- orthorhombic BiInSn(302) slab in Pnma, No. 62: r2SCAN+rVV10 surface formation energy 0.5 J m⁻²
- tetragonal CN4Ti8 in P-4m2, No. 115: DFT-PBEsol heat of formation -1.4 eV atom⁻¹
- hexagonal AcGe3Ti(10-12) slab in P63/mmc, No. 194: DFT (r2SCAN) surface formation energy 1.2 J m⁻²
- rhombohedral Se2Te in R-3m, No. 166: r2SCAN+D4 modulus of elasticity in shear 14 GPa, Young's modulus E 36 GPa
- rhombohedral Ba3O8V2 in R-3m, No. 166: r2SCAN+rVV10 heat of formation -3.2 eV atom⁻¹
- orthorhombic AlBr4Cs in Pnma, No. 62: G0W0 from r2SCAN calculated QP gap at the G0W0 level 7.36 eV
- tetragonal Fe4In in I4/m, No. 87: DFT (r2SCAN) ρ_calc 8.27 g cm⁻³, formation energy with respect to competing phases 155 meV atom⁻¹, cohesive energy per atom 4.06 eV atom⁻¹, DOS(EF) 0.61 per eV per atom
- cubic GaO3Sc in Pm-3m, No. 221: DFT (r2SCAN) mean atomic volume 10 Å^3/atom
- orthorhombic CCr2Mo(130) slab in Cmcm, No. 63, spin-unpolarized: DFT (r2SCAN) surface formation energy 3.0 J m⁻²
- La4Ti3O12 in R-3: DFT (r2SCAN) electronic dielectric permittivity εel (r2SCAN meta-GGA) 5.50
- orthorhombic Cu2K2SnTe4 in Ibam, No. 72: r2SCAN+rVV10 heat of formation -0.5 eV atom⁻¹
- Rb24PbCd7I40 in I-4m2: HSEsol calculated Eg^SOC 3.01 eV, ρ_calc 4.27 g cm⁻³, formation energy with respect to competing phases 28 meV atom⁻¹
- monoclinic N5ThY4 in C2/m, No. 12: DFT (r2SCAN) mean atomic volume 15 Å^3/atom
- AgMg2InTe4 in I-42m: DFT (r2SCAN) modulus of elasticity in shear 14 GPa, Young's modulus E 36 GPa
- monoclinic SSe5Y6 in C2/m, No. 12: DFT (r2SCAN) magnetic moment per atom 0.0 Bohr magnetons per atom
- ZrCu2Zn in Fm-3m: r2SCAN+rVV10 mean atomic volume 14 Å^3/atom; vs lab value: volume 14.75 Å³/atom (diffraction)
- cubic BeHg3Se4 in P-43m, No. 215: the study of doping limits (r2SCAN+rVV10, against HSE06's band edges) n-type dopability limit below the conduction-band minimum (CBM) -0.31 eV, Fermi-level limit for hole doping, measured upward from the top of the valence band -0.11 eV, doping limit (lesser of n-type and p-type) -0.31 eV
- tetragonal CuLaSb2(111) slab in P4/nmm, No. 129: DFT (r2SCAN) work function φ 3.8 eV
- marcasite-type CuSe2(010) slab, slab: large: RPBE ΔE_ads(OH) at the RPBE level 1.35 eV, ΔE_ads(OOH) at the RPBE level 4.73 eV, DFT-RPBE adsorption energy of OH relative to that of OOH -3.377 eV
- orthorhombic Ga3NiY4 in Pmm2, No. 25: DFT (r2SCAN) largest atom-resolved magnetic moment 0.11 Bohr magnetons, saturation magnetic polarisation Js 0.02 T, absolute value of the spin polarization at EF 1 %, min(E_non-FM) − EFM 6 meV per magnetic atom
- tetragonal AgAs2In3S2 in P-4m2, No. 115: hybrid DFT (HSE06) calculated minimum direct band gap 0.68 eV
- rhombohedral B144CdMg15N16 in R3m, No. 160: DFT (r2SCAN) ρ_calc 2.70 g cm⁻³, formation energy with respect to competing phases 1 meV atom⁻¹, cohesive energy per atom 6.07 eV atom⁻¹
- cubic AgGe3Te4 in Pm-3m, No. 221, neutral Ge vacancy (V_Ge), under germanium-rich conditions: r2SCAN+rVV10 defect formation energy 0.2 eV
- monoclinic AgHgSe(201) slab in C2/m, No. 12: PET-MAD ΔE_ads of undissociated H2S (relaxed and computed with an ML potential) -0.40 eV